formula & space group & case & method & remark & theoretical E_gap [eV] & experiment \\
\hline
AsIrZr & P4/nmm & - & HSE06 hybrid DFT & - & 0.0 & - \\
zinc molybdenum oxide (ZnMoO4) & P2/c & - & B3PW91 & - & 4.0 & band gap 3.22 eV (wolframite) \\
AsB6P5 & Cm & +3.38% shear deformation between [001] and [010] & DFT-LDA & - & 0.8 & - \\
C6H11NO5 & P1 & ε = +1.5% along [010], all other strain components zero & HSE06+D3(BJ) & - & 6.6 & - \\
γ-Cu3Sn & - & at a pressure of 16 GPa & DFT (PBEsol) & - & 0.0 & Cu3Sn (phase not stated) at ambient pressure: band gap 0 eV (a metal, no gap) \\
CaPuO4 & R-3m & - & HSE06 hybrid DFT & doubtful & 0.0 & - \\
C6H2Cl2O4 & P2_1/c & at a pressure of 1.5 GPa & r2SCAN meta-GGA & - & 1.0 & - \\
Cu3Pb & R-3m & - & MS-B86bl & - & 0.0 & - \\
IrLa2O5 & I4/m & (100) plane strained biaxially by -1.6% & optB88-vdW & - & 0.0 & - \\
Al4BaSe4SrTe4 & C222 & - & evGW0@r²SCAN & - & 3.5 & - \\
Ag2GeS3 & Cmc21 & +2.4% biaxial strain in the (100) plane & evGW0@r²SCAN & - & 1.6 & Ag2GeS3 (Cmc21): optical gap 2.04 eV (extrapolated as for an indirect gap, at an unstated temperature, by diffuse reflectance, on a polycrystalline sample) \\
Sc2AsTe & R-3m & +3% uniaxial strain along [11-20] & HSE06 hybrid DFT & - & 0.0 & - \\
P2S2Se & R-3m & - & HSE06+D3(BJ) & - & 0.6 & - \\
AuCuIn4Sr2 & Amm2 & - & HSE06 hybrid DFT & - & 0.0 & - \\
Sn & Cmcm & +1.5% biaxial strain in the (001) plane & r²SCAN+D3(BJ) & doubtful: the k-points may have missed a band edge, or a crossing of bands & 0.2 & unstrained Sn (α (gray tin)): band gap 0.0 eV \\
GeSi4Sn & P-3m1 & - & BLYP & - & 0.0 & - \\
AgCu3Zn4 & P4/mmm & - & HSE06 hybrid DFT & - & 0.0 & - \\
La4Bi3Te & P2/c & - & DFT (PBEsol) & - & 0.0 & - \\
As2GeMg2P2Si & C2 & C2 site ordering, fraction of unlike pairs = 67% & PBEsol+D3(BJ) & - & 1.3 & - \\
IrNi4W & F-43m & (001) plane strained biaxially by -1.5% & HSE03 & - & 0.0 & - \\
Se2Sr & Pnnm & - & CAM-B3LYP & - & 5.4 & - \\
CInTiV & P6_3mc & - & DFT (PBEsol) & - & 0.0 & - \\
GaBP2 & P3m1 & +1.6% biaxial strain in the (11-20) plane, other dimensions held & evGW0@r²SCAN & - & 1.0 & - \\
AsBa3Br2Cl & P4/mmm & - & DFT (PBEsol) & - & 0.7 & - \\